barium niobium oxide (Ba4Nb2O9) (P6_3/m)
functional: HSE06
theoretical minimum direct energy gap: 5.16 eV

copper aluminum chromium sulfide (CuAl2Cr3S8) (R3m)
functional: HSE06
theoretical minimum direct energy gap: 2.14 eV

zinc beryllium selenide (Zn3BeSe4) (P-43m)
functional: HSE06
theoretical minimum direct energy gap: 3.05 eV
theoretical electronic band gap Eg with SOC included: 2.91 eV

thallium manganese fluoride (Tl2Mn3F8) (C2/m)
functional: r2SCAN+U+rVV10
theoretical minimum direct energy gap: 3.23 eV
theoretical electronic band gap Eg with SOC included: 2.93 eV

perovskite KZnF3
functional: HSE06
theoretical minimum direct energy gap: 8.20 eV

cadmium beryllium telluride (Cd4BeTe5) (I-4)
functional: HSE06
theoretical minimum direct energy gap: 1.91 eV
theoretical electronic band gap Eg with SOC included: 1.61 eV

Sn2Sb2Se5 (P-3m1)
functional: HSE06
theoretical minimum direct energy gap: 0.38 eV
theoretical electronic band gap Eg with SOC included: 0.31 eV

Zn2TaN3 (Cmc21)
functional: HSE06
theoretical minimum direct energy gap: 3.58 eV
theoretical electronic band gap Eg with SOC included: 3.48 eV
experiment: Zn2TaN3 (alloy, P63mc): band gap 2.4 eV (film, UV-Vis absorption)

sodium silver scandium selenide (Na2AgSc3Se6) (P-31m)
functional: r2SCAN+rVV10
theoretical minimum direct energy gap: 1.83 eV

cesium calcium chloride (Cs3Ca2Cl7) (I4/mmm)
functional: HSE06
theoretical minimum direct energy gap: 6.76 eV

rubidium thallium selenide (Rb5TlSe4) (P2_1/m)
functional: r2SCAN+rVV10
theoretical minimum direct energy gap: 1.77 eV

LiYF4 (I41/a)
functional: HSE06
theoretical minimum direct energy gap: 10.34 eV
experiment: band gap 10.48 eV

lithium copper zirconium telluride (LiCuZrTe3) (Pnma)
functional: HSE06
theoretical minimum direct energy gap: 0.82 eV
theoretical electronic band gap Eg with SOC included: 0.61 eV

YSbSe3 (R3m)
functional: HSE06
theoretical minimum direct energy gap: 1.14 eV

potassium gallium telluride (K3GaTe3) (P2_1/c)
functional: HSE06
theoretical minimum direct energy gap: 2.34 eV
theoretical electronic band gap Eg with SOC included: 2.14 eV

Cu2BeSiTe4 (I-4)
functional: HSE06
theoretical minimum direct energy gap: 1.71 eV

βII-Li3VO4
functional: HSE06
theoretical minimum direct energy gap: 5.80 eV
experiment: optical gap 3.87 eV (single crystal, UV-visible transmission edge)

strontium zirconium oxide (Sr6ZrO8) (Fm-3m)
functional: HSE06
theoretical minimum direct energy gap: 5.32 eV
crystallographic density Dx: 4.76 g/cm^3
energy relative to competing phases: 7 meV atom⁻¹

Ba4Ge2Te5Se3 (P1)
functional: HSE06
theoretical minimum direct energy gap: 1.45 eV
theoretical electronic band gap Eg with SOC included: 1.30 eV

zinc tantalum oxide (Zn2Ta2O7) (C2/m)
functional: HSE06
theoretical minimum direct energy gap: 5.34 eV
crystallographic density Dx: 6.72 g/cm^3
energy relative to competing phases: 88 meV atom⁻¹

Ag6GeO4(SO4) (I4_1/amd)
functional: r2SCANh
theoretical minimum direct energy gap: 0.68 eV
theoretical electronic band gap Eg with SOC included: 0.68 eV
crystallographic density Dx: 6.54 g/cm^3
energy relative to competing phases: -13 meV atom⁻¹

ErAgTe2 (P3m1)
functional: HSE06
remark: 4f levels left out
theoretical minimum direct energy gap: 2.51 eV
theoretical electronic band gap Eg with SOC included: 1.51 eV

cesium phosphide (Cs2P3) (Fmmm)
functional: r2SCAN+rVV10
theoretical minimum direct energy gap: 1.01 eV

Zn4SeS3 (R3m)
functional: HSE06
theoretical minimum direct energy gap: 2.77 eV
theoretical electronic band gap Eg with SOC included: 2.64 eV